DFT results

When unstrained Ge3N4 (Fd-3m) is measured, the highest zone-centre phonon is 854 cm⁻¹ (polycrystal, Raman). When gamma-Ge3N4 (biaxially strained by -0.75% in the (001) plane) is calculated with DFT (PBEsol) (remark: without LO-TO splitting), the highest-frequency Γ mode without LO–TO splitting is 837 cm-1.